{"compound": "defect chalcopyrite CdGa₂Se₄", "space_group": "I-4, no. 82", "system": "-1% equibiaxial strain in (001)", "method": "rSCAN", "mean electron mass [m_e]": 0.16, "experiment": "unstrained CdGa2Se4 (I-4): electron mass 0.14 m_e (single crystal, 13 K, analysis of measured exciton spectra)"}
{"compound": "Sc2O2S", "space_group": "I4/mmm", "system": "on the lattice of Sc2O2Se", "method": "RPBE", "mean electron mass [m_e]": 5.05}
{"compound": "GaCN₂", "space_group": "P6₃/mmc, no. 194", "method": "GGA-PBEsol", "remark": "doubtful", "density of states within about 0.2 eV of the Fermi level [states/eV per atom]": 0.154}
{"compound": "CuBS2", "space_group": "I-42d", "system": "-0.5% biaxial strain in the (001) plane", "method": "MACE-MPA-0 (machine-learned potential)", "volume [Å³/atom]": 14.2}
{"compound": "ordered GaP₀.₇₅As₀.₂₅", "space_group": "Cm, no. 8", "system": "+3% uniaxial strain parallel to [010]", "method": "PET-OMAD-S (machine-learned potential)", "volume [Å³/atom]": 21.0}
{"compound": "ordered Sn₀.₄Ge₀.₃Si₀.₃", "space_group": "Imm2, no. 44", "system": "-0.75% uniaxial strain parallel to [001]", "method": "GFN1-xTB (tight binding)", "energy relative to the unstrained cell [meV/atom]": 0.242, "uniaxial stress, positive in tension [GPa]": -0.341}
{"compound": "B4 ZnO", "method": "SevenNet-0+D3(BJ) (machine-learned potential)", "energy relative to the P42/mnm structure [meV/atom]": -37.25}
{"compound": "Co2AgCu", "space_group": "P2/m", "method": "EAM (force field)", "bulk modulus [GPa]": 141}
{"compound": "Zn₆S₂Se₃Te", "space_group": "P3m1, no. 156", "system": "shear strain of +3% between the [0001] and [1-100] directions", "method": "HSE06@PBE", "theoretical band gap [eV]": 1.16}
{"compound": "SnGeSSe", "system": "two-dimensional crystal", "method": "WC", "remark": "doubtful: the k-points may have missed a band edge, or a crossing of bands", "electron affinity [eV]": 3.78}
{"compound": "TiIrPd₂Si₄", "space_group": "Pm, no. 6", "method": "LDA", "remark": "doubtful: it includes the strain energy of another functional's geometry", "energy of formation [eV/atom]": -0.54}
{"compound": "HfTiNiSi₂", "space_group": "I-4m2, no. 119", "method": "GGA-PBEsol", "theoretical band gap [eV]": 0.00}